Compound	Symmetry	Case	Method	Result	experiment
ordered Ga0.625Al0.375Te0.125Se0.875	P3m1	-	HLE16	theoretical E_gap 1.10 eV	-
ZrNiAgAl	P-3m1	-	BEEF-vdW	ΔH_f -0.32 eV/atom	-
C54 TiSi2	Fddd	+2.4% uniaxial strain along [001]	PBEsol	average volume per atom 14.0 Å3/atom	unstrained TiSi2 (Fddd): volume 14.14 Å³/atom (diffraction)
CaZn3O4	Amm2	-	PBEsol	ΔH_f -1.77 eV/atom	-
TaSnSSe3	P3m1	-	rVV10	theoretical E_gap 0.00 eV	-
Cs5F4Br	C2/m	-	AM05	electron effective mass 0.42 m_0	-
CoPt3	C2/m	+3.6% biaxial strain in the (001) plane	MEAM (force field)	average volume per atom 14.8 Å3/atom	unstrained CoPt3 (Pm-3m): volume 14.06 Å³/atom (diffraction)
Nb3Rh	Pm-3n	-	MS2	average volume per atom 16.9 Å3/atom	volume 16.73 Å³/atom (diffraction)
ScPtCd	I4mm	-	r2SCAN	basal-plane ρλ 15.56 10⁻¹⁶ Ω m²; ρλ along the c-axis 44.29 10⁻¹⁶ Ω m²	-
Pb3Zn2Se5	R3m	-	MS-PBEl	directional harmonic mean hole mass ⟨1/m_h*⟩⁻¹ 0.562 m_0	-
Ge2BiSbSe5	R3m	-	LDA	ΔH_f -0.22 eV/atom	-
TiSi2C3	P3m1	ε_biax = +1% in the (10-10) plane	WC	theoretical E_gap 1.12 eV	-
MoNb2W3	P4/mmm	-	PBEsol	average volume per atom 16.1 Å3/atom	-
Na2O	Fm-3m	-	B3PW91	theoretical E_gap 3.91 eV	-
MgSc2Ti	P4/mmm	-	HSE06	D(E) averaged from about 0.2 eV below to about 0.2 eV above E_F 0.552 states/eV per atom; avg. Fermi velocity v_F 3.124 10⁵ m/s	-
SrAgZnGe2	I-4m2	-	r2SCAN	average volume per atom 20.8 Å3/atom	-